Computed values

AuS2I (Pnnm) by r2SCAN+D4 -> density 5.85 g/cm³, energy above competing phases 97 meV/atom
Cs$_{2}$Ni(PO$_{4}$)(OH) (P2$_{1}$/m) by r2SCAN -> volume 19 Å³/atom
HgSe (C2/c) by optB86b-vdW -> volume 27 Å³/atom; vs measured: HgSe (F-43m): volume = 28.07 Å³/atom (diffraction)
scheelite-type NaTcO$_{4}$ by DD-r2SCANH with spin-orbit coupling -> excess of the least direct gap over the band gap by DD-r2SCANH 0.00 eV
MgMn(CO3)2 (R-3) by r2SCAN+U -> calculated band gap 4.5 eV
Au$_{4}$I$_{3}$Br (Cm) by r2SCAN+rVV10 -> net moment 0.0 μB/atom
TaMnCo$_{2}$B$_{6}$ (Amm2) by r2SCAN -> shear modulus 178 GPa, Young's modulus 434 GPa
BaSrO$_{2}$ (P4/mmm) by r2SCANh -> calculated least direct gap 3.39 eV, density 5.53 g/cm³
Pb$_{2}$PaO$_{4}$I (P4/mmm) by r2SCAN+rVV10 -> bulk modulus 80 GPa
Sr$_{2}$CuTaO$_{6}$ (R-3) by PBE -> volume 13 Å³/atom
Li$_{2}$HfN$_{2}$ (Pmma) by r2SCAN -> net moment 0.0 μB/atom
ThNiAs2 (P4/nmm) by r2SCAN (remark: the magnetic order is undecided) -> largest atomic moment 0.24 μB, magnetisation 0.04 T, size of the spin polarisation at Fermi level 72 %, lead of parallel spins over the best other order 0.0 meV per magnetic atom